compound; space group; system; theory; result; experiment
epsilon-InSe; -; -; HSE06@PBE; calculated E_g^dir 0.940 eV; band gap 1.31 eV (4 K, near-band-edge photoluminescence peak)
ordered Sn0.5Ge0.25Si0.25O2; No. 35; (010) in-plane biaxial strain of +1.5%; HSE03; calculated bandgap 2.40 eV; -